Simulation summary

## nickel(II) sulfide (NiS) [No. 216]
LDA results
V/N: 14.9 Å^3/atom
measured: NiS (R3m): volume = 13.96 Å³/atom (diffraction)

## Pd3O4 [Cmmm]
r²SCAN results
V/N: 12.4 Å^3/atom